Computed values

orthorhombic PdAu5Ag4 (space group #65) by r²SCAN => volume 17 Å³ per atom
tetragonal MoO2 by HLE17 (remark: doubtful: the cells may differ in a second way, such as a distortion that only some of them made, so their differences needn't come from the stated change) => magnetic moment 0.7 μB per atom
orthorhombic YAuOS (space group #67), +1% (001) biaxial strain by OFR2 => volume 17 Å³ per atom
hexagonal Ti2TaC (space group #194), at p = 20 GPa by rev-vdW-DF2 => density of states within about 0.2 eV of the Fermi level 0.827 states/eV per atom
C2N2Te (space group Cmce) by MACE-MPA-0+D3(BJ) (machine-learned potential) (remark: doubtful: it relaxed to a cell whose proportions differ from the given one's by over 8%) => formation energy 0.6 eV per atom
monoclinic MnCoPdAu6 (space group #8) by LDA => density of states within about 0.2 eV of the Fermi level 0.919 states/eV per atom, spin polarisation near the Fermi level -66.65 %, largest spin moment on one atom 3.946 μB
monoclinic Fe2S3N (space group #6) by BEEF-vdW => density of states within about 0.4 eV of the Fermi level 0.544 states/eV per atom, spin polarisation near the Fermi level -27.39 %, largest spin moment on one atom 0.911 μB
monoclinic ordered CoVSe1.5S1.5 (space group #6) by PBEsol+DMFT => largest lasting moment of a d shell in the paramagnet 0.654 μB, largest instantaneous moment of a d shell 1.956 μB, mass enhancement of the quasiparticles 1.542
NaHO (space group P4/nmm) by r²SCAN+D3(BJ) => volume 10 Å³ per atom; vs experiment: NaHO (P21/m): volume = 10.98 Å³/atom (diffraction)
monoclinic ScMnCl5 (space group #15) by PBEsol => largest spin moment on one atom 4.240 μB
trigonal Li3ScAs2 (space group #164) by r²SCAN+SOC => density of states within about 0.2 eV of the Fermi level 0.031 states/eV per atom
tetragonal Fe7Pt2Co5 (space group #123), at p = 6 GPa by PBEsol => volume 11 Å³ per atom
trigonal ZrSeTe (space group #156) by rev-vdW-DF2 => volume 28 Å³ per atom
cubic LiVPtHg (space group #216) by optB88-vdW (remark: doubtful) => electron effective mass 0.42 electron masses
rhombohedral ZrNbO4 (space group #166), uniaxial [0001] strain of +2% by PBEsol => volume 11 Å³ per atom
monoclinic In2Ga4Te5Se (space group #8) by r²SCAN => calculated smallest direct gap 1.211 eV
Ba3SSe2 (space group Immm), +3% shear strain between [001] and [100] by vdW-DF-C09 => hole mass (harmonic mean over directions) 0.478 m_e
triclinic SnPTe3 (space group #2) by BEEF-vdW => calculated band gap 0.0 eV
rhombohedral ordered ScLiTe1.75Se0.25 (space group #160) by LDA (remark: doubtful: it includes the strain energy of another functional's geometry) => formation energy -1.3 eV per atom
tetragonal Sr3NiN2O (space group #123) by r²SCAN => hole mass (harmonic mean over directions) 0.971 m_e, largest spin moment on one atom 1.064 μB
Bi7PS12 (space group Pm) by r²SCAN+D3(BJ) => electron effective mass 0.72 electron masses
Mn3Cu2IrSi6 (space group C2/m) by PBEsol => lowest optical phonon at the zone centre (negative if imaginary) 88.82 cm⁻¹
omega-Ti, +2.4% [11-20]/[1-100] shear strain by AM05 => density of states within about 0.2 eV of the Fermi level 1.006 states/eV per atom, mean Fermi velocity 2.159 10⁵ m/s
hexagonal Cr5Ge3C (space group #193), uniaxial [0001] strain of -1.2% by PBEsol+DMFT => largest lasting moment of a d shell in the paramagnet 0.588 μB, largest instantaneous moment of a d shell 2.016 μB, mass enhancement of the quasiparticles 1.555